{"compound": "CaIr₂P₂ (calcium iridium phosphide)", "space_group": "P3₂21", "system": "(0001)-oriented surface, terminated by P over CaIr, from the bulk band edges", "method": "r2SCAN meta-GGA", "conduction band minimum below the vacuum level [eV]": 3.65}
{"compound": "K2NaMoF6", "space_group": "Fm-3m", "system": "(210) surface, ending in half a plane of K2F2 over NaMoF4, from the bulk band edges", "method": "HSE06 hybrid DFT", "conduction band minimum below the vacuum level [eV]": -0.29}
{"compound": "BaMgMnF₇ (barium magnesium manganese fluoride)", "space_group": "P2₁/c", "system": "(121̄)-oriented surface, terminated by 4 F over F, from the bulk band edges", "method": "HSE06 hybrid DFT", "conduction band minimum below the vacuum level [eV]": 4.78}
{"compound": "C₁₇H₉Cl₂NO₃Pb(100) surface", "space_group": "P1̄", "system": "terminated by Cl over H, from the bulk band edges", "method": "HSE06 hybrid DFT", "conduction band minimum below the vacuum level [eV]": 4.02}
{"compound": "Sr2OsH6", "space_group": "Fm-3m", "system": "(111) surface, ending in Sr over 3 H, from the bulk band edges", "method": "HSE06 hybrid DFT", "conduction band minimum below the vacuum level [eV]": 0.27}
{"compound": "Ca₃SnS₄ (calcium tin sulfide)", "space_group": "P4/mmm", "system": "(001)-oriented surface, terminated by SnS over CaS, from the bulk band edges", "method": "HSE06 hybrid DFT", "conduction band minimum below the vacuum level [eV]": 3.60}
{"compound": "Cu₂Nb₈O₂₁ (copper niobium oxide)", "space_group": "C2/m", "system": "(010)-oriented surface, terminated by a half-occupied layer of Cu over 6 O, from the bulk band edges", "method": "r2SCAN meta-GGA", "conduction band minimum below the vacuum level [eV]": 4.86}
{"compound": "Li₃TaO₄ (lithium tantalum oxide)", "space_group": "Pmn2₁", "system": "(110)-oriented surface, terminated by Li over O and Li, from the bulk band edges", "method": "HSE06 hybrid DFT", "conduction band minimum below the vacuum level [eV]": 0.54}
{"compound": "AgInO₅S(100) surface", "space_group": "C2/c", "system": "terminated by O over O and AgInOS, from the bulk band edges", "method": "r2SCAN meta-GGA", "conduction band minimum below the vacuum level [eV]": 4.15}
{"compound": "ilmenite-type NiMnO3", "space_group": "R-3", "system": "(10-14) surface, ending in O over 2 O, from the bulk band edges", "method": "r²SCAN+U", "conduction band minimum below the vacuum level [eV]": 5.11}
{"compound": "BCuSSe(110) surface", "space_group": "I2₁2₁2₁", "system": "terminated by S over CuB, from the bulk band edges", "method": "HSE06 hybrid DFT", "conduction band minimum below the vacuum level [eV]": 3.14}
{"compound": "AsP₃Si₂Zn₂(001) surface", "space_group": "C2", "system": "terminated by a half-occupied layer of As over Zn, from the bulk band edges", "method": "HSE06 hybrid DFT", "conduction band minimum below the vacuum level [eV]": 3.33}
{"compound": "Sr₂Cu₂HfS₅ (strontium copper hafnium sulfide)", "space_group": "C2/m", "system": "(311̄)-oriented surface, terminated by Cu over SrS, from the bulk band edges", "method": "r2SCAN meta-GGA", "conduction band minimum below the vacuum level [eV]": 3.51}
{"compound": "CaO₂ (calcium oxide)", "space_group": "I4/mmm", "system": "(001)-oriented surface, terminated by O over Ca, from the bulk band edges", "method": "r2SCAN meta-GGA", "conduction band minimum below the vacuum level [eV]": 2.02}
{"compound": "F₄O₅Sr₃Ti₂(001) surface", "space_group": "I4/mmm", "system": "terminated by F over Sr, from the bulk band edges", "method": "r2SCAN meta-GGA", "conduction band minimum below the vacuum level [eV]": 3.66}
{"compound": "monoclinic Cl₃CsSn(011) surface", "system": "terminated by Cl over Cl and 2 Cs, from the bulk band edges", "observed": "Cl3CsSn (Pm-3m): electron affinity 3.47 eV (film, IPES aligned with DFT DOS)", "method": "r²SCAN+rVV10", "conduction band minimum below the vacuum level [eV]": 2.71}
{"compound": "K2SnCl6", "space_group": "P21/c", "system": "(010) surface, ending in Cl over Cl, from the bulk band edges", "method": "r²SCAN+rVV10", "conduction band minimum below the vacuum level [eV]": 4.57}
{"compound": "PbSnTe₂ (lead tin telluride)", "space_group": "P4/mmm", "system": "(100)-oriented surface, terminated by a half-occupied layer of PbTe over SnTe, from the bulk band edges", "method": "r²SCAN+rVV10", "conduction band minimum below the vacuum level [eV]": 3.71}
{"compound": "Ba₄C₄F₂MgN₈(010) surface", "space_group": "P2₁/c", "system": "terminated by a half-occupied layer of N over 2 Ba, from the bulk band edges", "method": "HSE06 hybrid DFT", "conduction band minimum below the vacuum level [eV]": 0.35}
{"compound": "ordered Ba₀.₅Ca₀.₅As(101̄0) surface", "space_group": "P6̄m2", "system": "terminated by Ca over 2 As, from the bulk band edges", "method": "HSE06 hybrid DFT", "conduction band minimum below the vacuum level [eV]": 2.06}
{"compound": "CaNb2O(P4O13)(P2O7)", "space_group": "C2/m", "system": "(110) surface, ending in 2 O (out of 3 O) over O (out of 3 O) and 2 P, from the bulk band edges", "method": "r2SCAN meta-GGA", "conduction band minimum below the vacuum level [eV]": 6.77}
{"compound": "half-Heusler PtSbY(311) surface", "system": "terminated by a half-occupied layer of Y over Sb, from the bulk band edges", "method": "r2SCAN meta-GGA", "conduction band minimum below the vacuum level [eV]": 2.64}
{"compound": "orthorhombic MoO₃(100) surface", "system": "terminated by O over Mo, from the bulk band edges", "observed": "MoO3 (Pnma): electron affinity 6.4 eV", "method": "HSE06 hybrid DFT", "conduction band minimum below the vacuum level [eV]": 6.30}
{"compound": "LiAlCl₄ (lithium aluminum chloride)", "space_group": "P2₁/c", "system": "(001)-oriented surface, terminated by 2 Cl over Li, from the bulk band edges", "method": "r2SCAN meta-GGA", "conduction band minimum below the vacuum level [eV]": 1.89}
{"compound": "stannite Ag₂CdSe₄Sn(103) surface", "system": "terminated by Ag over Se, from the bulk band edges", "method": "HSE06 hybrid DFT", "conduction band minimum below the vacuum level [eV]": 5.08}
{"compound": "pyrite-type O₂Zn(210) surface", "system": "terminated by a half-occupied layer of O over a half-occupied layer of Zn, a half-occupied layer of O and O, from the bulk band edges", "method": "HSE06 hybrid DFT", "conduction band minimum below the vacuum level [eV]": 2.19}
{"compound": "ZrAuIn", "space_group": "F-43m", "system": "(311) surface, ending in In over Zr, from the bulk band edges", "method": "HSE06 hybrid DFT", "conduction band minimum below the vacuum level [eV]": 3.78}
{"compound": "TlGaTe₂ (thallium gallium telluride)", "space_group": "I4/mcm", "system": "(101)-oriented surface, terminated by Te over TlGa, from the bulk band edges", "method": "r²SCAN+rVV10", "conduction band minimum below the vacuum level [eV]": 4.18}
{"compound": "Ca₃Al₂O₆ (calcium aluminum oxide)", "space_group": "I4/mmm", "system": "(103)-oriented surface, terminated by 2 O over Al and Ca, from the bulk band edges", "method": "r2SCAN meta-GGA", "conduction band minimum below the vacuum level [eV]": 1.32}
{"compound": "AsO₈Sc₂V(101) surface", "space_group": "I4̄m2", "system": "terminated by Sc over 2 O, O and VO, from the bulk band edges", "method": "HSE06 hybrid DFT", "conduction band minimum below the vacuum level [eV]": 2.76}
{"compound": "MnF₅ (manganese fluoride)", "space_group": "P2₁", "system": "(021)-oriented surface, terminated by F over a half-occupied layer of F, F, F (out of MnF), a half-occupied layer of F, Mn, a half-occupied layer of F, F, MnF₃ (out of MnF₄) and F, from the bulk band edges", "method": "HSE06 hybrid DFT", "remark": "The electron affinity lies outside the usual range, so it may be wrong", "conduction band minimum below the vacuum level [eV]": 9.18}
{"compound": "MgZnTe2", "space_group": "R3m", "system": "(11-20) surface, ending in MgZnTe2 over MgZnTe2, from the bulk band edges", "method": "r²SCAN+rVV10", "conduction band minimum below the vacuum level [eV]": 3.80}